formula & symmetry & system & experiment & theory & remark & result \\
\hline
rhombohedral potassium lanthanum sulfide & R-3m, no. 166 & under uniaxial strain of +1.5% in the [1-100] direction & - & SOGGA & - & calculated minimum vertical band gap 2.733 eV \\
tetragonal Zn3S2Te & I-4m2, no. 119 & under uniaxial strain of -1.5% in the [001] direction & - & DD-RSH-CAM & - & calculated minimum vertical band gap 2.550 eV \\
monoclinic Tl2SnZn2Te4 & C2/m, no. 12 & - & - & HISS & - & calculated minimum vertical band gap 1.425 eV; hole eff. mass (directional harmonic avg.) 0.322 m0 \\
BaCa2S3 & Immm & - & - & HSE06 & - & calculated minimum vertical band gap 3.001 eV \\
trigonal ZrSSe & P3m1, no. 156 & +3% (0001) biaxial strain, out-of-plane dimension fixed & - & HSE06+D3(BJ) & - & calculated minimum vertical band gap 2.002 eV \\
K2NaLiSe2 & P-4m2 & - & - & evGW@r2SCAN & - & calculated minimum vertical band gap 4.792 eV \\
trigonal SnPt2S4Se2 & P3m1, no. 156 & under uniaxial strain of -3% in the [1-100] direction & - & HSE06+D3(BJ) & - & calculated minimum vertical band gap 1.426 eV; strain-induced change in total energy 8.737 meV per atom; axial stress under uniaxial loading (tensile positive) -4.697 GPa \\
tetragonal CsLiGa2S4 & I-4, no. 82 & - & - & HSE06 & - & calculated minimum vertical band gap 3.183 eV \\
tetragonal BeHg4S5 & I-4, no. 82 & - & - & r2SCAN & - & calculated minimum vertical band gap 0.603 eV \\
orthorhombic B3PAsSb & Imm2, no. 44 & - & - & sX-LDA & - & calculated minimum vertical band gap 0.908 eV \\
rhombohedral Cd3PbSeTe3 & R3m, no. 160 & - & - & HSE06 & - & calculated minimum vertical band gap 1.597 eV \\
Ba3ZrTi2O9 & P-3m1 & - & - & HSE12s & - & calculated minimum vertical band gap 4.116 eV \\
2H-WSe2 & P63/mmc & - & smallest direct gap = 1.62 eV (spectroscopic ellipsometry) & DD-RSH-CAM+SOC & - & calculated minimum vertical band gap 1.784 eV \\
tetragonal Ga2AlBN4 & P-42m, no. 111 & - & - & DSH & - & calculated minimum vertical band gap 4.708 eV \\
RbK2InCl4 & P2/m & -1.5% biaxial strain in the (001) plane & - & PBEsol & - & calculated minimum vertical band gap 3.380 eV \\
trigonal GaAl5PAs5 & P3m1, no. 156 & - & - & evGW0@r2SCAN & - & calculated minimum vertical band gap 2.457 eV \\
AuAl3As2Se2 & P-4m2 & - & - & PBEsol+U & - & calculated minimum vertical band gap 0.432 eV \\
trigonal lithium indium telluride & P-3m1, no. 164 & - & LiInTe2 (tetragonal, I-42d): band gap = 1.5 eV (direct) & HSE06 & - & calculated minimum vertical band gap 1.497 eV \\
chalcopyrite copper gallium diselenide & I-42d, no. 122 & (110)-plane biaxial strain: +0.75% & unstrained CuGaSe2 (I-42d): band gap = 1.68 eV (bulk) & HSEsol & - & calculated minimum vertical band gap 1.359 eV; strain-induced change in total energy 1.063 meV per atom; average in-plane stress (σ_xx + σ_yy)/2 (tensile > 0) 0.645 GPa \\
monoclinic ScPS2 & Cm, no. 8 & - & - & rev-vdW-DF2 & - & calculated minimum vertical band gap 1.057 eV \\
Cu2HgIn2Se3S2 & Cm & - & - & r2SCAN+rVV10 & doubtful: the gap is so narrow that the bands may be crossed or inverted & calculated minimum vertical band gap 0.052 eV \\
monoclinic monocalcium aluminate & P2_1/m, no. 11 & - & - & HSE06 & - & calculated minimum vertical band gap 6.892 eV \\
cubic Sr2AlVO6 & Fm-3m, no. 225 & - & - & HSE06 & - & calculated minimum vertical band gap 2.754 eV; Voigt–Reuss–Hill shear modulus 124.7 GPa; aggregate Young's modulus Y (VRH) 307.5 GPa; ν_VRH 0.233; v_L (polycrystal) 8.184 km/s; transverse elastic wave velocity in the polycrystal 4.827 km/s \\
Zn4Sb2IBr & I-4 & on the lattice of Zn4As2IBr & - & HSE06 & - & calculated minimum vertical band gap 2.102 eV \\
rhombohedral SrAlInSnO6 & R3, no. 146 & (11-20)-plane biaxial strain: -1% & - & RS-DDH & - & calculated minimum vertical band gap 5.875 eV \\
InSnI2Br & Cm & - & - & HSE06 & - & calculated minimum vertical band gap 1.909 eV \\
cubic lithium hexahydridoplatinate(IV) & Fm-3m, no. 225 & - & - & HSE06 & - & calculated minimum vertical band gap 5.630 eV \\
monoclinic SnSi2Ge3 & Cm, no. 8 & (001)-plane biaxial strain: +1% & - & TASK & - & calculated minimum vertical band gap 1.253 eV \\
GaAl3P2As2 & Pmm2 & - & - & GLLB-SC & - & calculated minimum vertical band gap 2.506 eV \\
monoclinic scandium tantalate & C2/c, no. 15 & using the LuTaO4 cell parameters & - & DD-RSH-CAM & - & calculated minimum vertical band gap 6.627 eV \\
trigonal Ca3HgZn2Te6 & P3m1, no. 156 & - & - & HSE06 & - & calculated minimum vertical band gap 1.341 eV \\
orthorhombic ScAlN2 & Cmmm, no. 65 & - & - & GW (G0W0@HSE06) & - & calculated minimum vertical band gap 2.401 eV \\